Calculated properties

| formula | symmetry | case | theory | result |
|---|---|---|---|---|
| monoclinic InSb$_{2}$Se$_{3}$S$_{3}$ | P2/m, #10 | (001) slab | r²SCAN+rVV10 | surface energy 0.1 J/m2 |
| trigonal CsPd$_{15}$S$_{2}$ | P-3, #147 | - | DFT-r2SCAN | bulk modulus 74 GPa |
| monoclinic CdZn$_{3}$SeS$_{3}$ | Cm, #8 | - | DFT-r2SCAN | density 4.64 g/cm³; energy above competing phases 31 meV/atom; cohesive energy 3.01 eV/atom |
| rhombohedral Li$_{3}$Ta$_{8}$Ru$_{3}$Ir$_{5}$Sn$_{3}$Ge$_{5}$ | R3m, #160 | - | DFT-r2SCAN | shear modulus 85 GPa; Young's modulus 223 GPa |
| monoclinic Sr$_{3}$P$_{2}$H$_{4}$ | C2/m, #12 | - | r²SCAN+rVV10 | volume 19 Å³/atom |
| Nb10ZnAl4 | P42/mnm | (211) surface | DFT-r2SCAN | surface energy 2.5 J/m2 |
| hexagonal In$_{7}$Ga$_{5}$O$_{18}$ | P-62m, #189 | - | DFT-HSE06 | calculated least direct gap 3.22 eV; calculated band gap with spin-orbit coupling 3.10 eV |
| Mo3In | Pm-3n | (100) surface | DFT-r2SCAN | work function 4.4 eV |
| tetragonal NiCu$_{2}$Be$_{2}$ | P4/mbm, #127 | - | DFT-r2SCAN | density 6.97 g/cm³; energy above competing phases 173 meV/atom; cohesive energy 4.07 eV/atom; states at Fermi level 0.37 per eV per atom |
| KGeSi2As3 | C2/m | (001) surface | r²SCAN+rVV10 | surface energy 0.3 J/m2 |
| CaV2O4 | Fddd | neutral V vacancy | r²SCAN+U | change of the net moment by a vacancy 3 μB |
| rhombohedral K$_{8}$W$_{3}$S$_{7}$ | R-3, #148 | - | DFT-HSE06 | calculated least direct gap 0.87 eV; calculated band gap with spin-orbit coupling 0.74 eV |
| rhombohedral Zr$_{4}$Te$_{9}$ | R-3m, #166 | - | r²SCAN+rVV10 | formation energy -0.9 eV/atom |
| cubic ZrTaOs$_{2}$ | Fm-3m, #225 | (211) slab | DFT-r2SCAN | work function 3.9 eV |
| rhombohedral Sc$_{7}$IrBr$_{12}$ | R-3, #148 | - | r²SCAN+rVV10 | volume 27 Å³/atom |
| cubic Ru$_{2}$TaIn | Fm-3m, #225 | - | DFT-r2SCAN | bulk modulus 242 GPa |
| Sc2CuSi | Amm2 | - | r²SCAN+rVV10 | volume 18 Å³/atom |
| triclinic ReO$_{2}$(AsO$_{4}$) | P-1, #2 | (001) slab | HSE06, as a correction to r²SCAN+rVV10 | ionisation energy by HSE06 9.67 eV; electron affinity by HSE06 at the most stable face 5.39 eV |
| hexagonal HoGaPO | P6$_{3}$/mmc, #194 | - | DFT-r2SCAN | bulk modulus 107 GPa |
| orthorhombic CaGe$_{2}$S$_{5}$ | Cmce, #64 | - | DFT-r2SCAN | formation energy -0.9 eV/atom |
| monoclinic Mg$_{3}$RuW$_{4}$O$_{16}$ | P2/c, #13 | - | r²SCAN+U | net magnetic moment 0.0 μB/atom |
| rhombohedral Ca$_{4}$Sn$_{3}$Te$_{7}$ | R-3m, #166 | Na$_\text{Ca}$ | the study of a defect (r²SCAN+rVV10, against HSE06's band edges) | defect's formation energy in mid-gap, under the growth that favours it -0.91 eV |
| SrPb2NdAlTi3O12 | C2/c | - | DFT-r2SCAN | density 7.14 g/cm³; energy above competing phases 35 meV/atom |
| trigonal Ba$_{2}$Zr$_{2}$Al$_{7}$ | P-3m1, #164 | - | DFT-r2SCAN | density 3.33 g/cm³; energy above competing phases 113 meV/atom; cohesive energy 4.04 eV/atom; states at Fermi level 0.52 per eV per atom |
| ilmenite-type lithium metaarsenate | - | - | r²SCAN+rVV10 | electrons' distance to the next band at their edge 1.99 eV; holes' least distance to the next band, among the states near their edge 0.00 eV; hole mass in the lightest direction 3.11 mₑ; hole mass in the heaviest direction 6.39 mₑ; distance from the holes' edge to the other spin's 0.00 eV; holes' distance to the next band at their edge 0.14 eV |
| tetragonal PbCu$_{16}$Be$_{7}$Ge$_{7}$SiSe$_{32}$ | P-42m, #111 | - | DFT-PBEsol | density 5.53 g/cm³; energy above competing phases 56 meV/atom; states at Fermi level 0.03 per eV per atom |
| CaZn(CO3)2 | P-4n2 | - | PBEsol ΔSCF, scaled to measurement | estimated energy of Ce³⁺'s lowest 4f-5d absorption 3.26 eV |
| hexagonal Er$_{5}$OsGe$_{3}$ | P6$_{3}$/mcm, #193 | - | DFT-r2SCAN | bulk modulus 78 GPa |
| monoclinic lithium bismuthate | C2/m, #12 | (001) slab | DFT-r2SCAN | surface energy 0.2 J/m2 |
| rhombohedral Rb$_{2}$Na$_{12}$Sr$_{3}$Te$_{10}$ | R-3m, #166 | - | vdW-DF-cx | volume 35 Å³/atom |
| monoclinic CsRbWMo$_{2}$Tc$_{3}$Sb$_{3}$Se$_{3}$ | P2$_{1}$/m, #11 | - | r²SCAN+rVV10 | shear modulus 19 GPa; Young's modulus 48 GPa |
| rhombohedral LiSn$_{4}$Se$_{8}$ | R-3m, #166 | - | DFT-r2SCAN | net magnetic moment 0.0 μB/atom |